## CsLiCoF4 (P4/mmm)
MACE-MPA-0 (machine-learned potential) results
volume: 17.4 Å³/atom

## HfSn3S8 (C2/m), +0.5% biaxial strain in the (100) plane
PBE+D3(BJ) results
volume: 22.6 Å³/atom

## In3Ga4AlSe8 (P3m1)
PET-OMat-S+D3(BJ) (machine-learned potential) results
volume: 26.2 Å³/atom

## TiCrC2 (R-3m)
SevenNet-l3i5 (machine-learned potential) results
lowest optical phonon frequency at Γ (imaginary shown as negative): 135.9 1/cm

## Mn3AlC (Pm-3m)
r2SCAN+rVV10 results
remark: doubtful
volume: 12.4 Å³/atom

## Nb2MnSi6 (C222)
MACE-MPA-0 (machine-learned potential) results
volume: 13.8 Å³/atom

## ZrNbTi2O8 (C222), +2.4% biaxial strain in the (010) plane
LDA results
magnetic moment per atom: 0.00 μB per atom

## TiS2, sheet
HSE06 results
ionization potential (IP): 6.20 eV

## BaCuSnS4 (I4mm)
PBEsol results
formation energy from the elements: -0.55 eV/atom

## GeSi3C4 (P3m1), constrained to the PbSi3C4 lattice
PBEsol results
lowest optical phonon frequency at Γ (imaginary shown as negative): 143.9 1/cm

## Li2ClF (P4/mmm), under uniaxial strain of +3% in the [100] direction
PBE results
remark: without LO-TO splitting
highest-frequency Γ mode without LO–TO splitting: 499 1/cm

## face-centered cubic elemental ruthenium
PBE results
volume: 13.8 Å³/atom
lab value: Ru (P63/mmc): volume 13.55 Å³/atom (diffraction)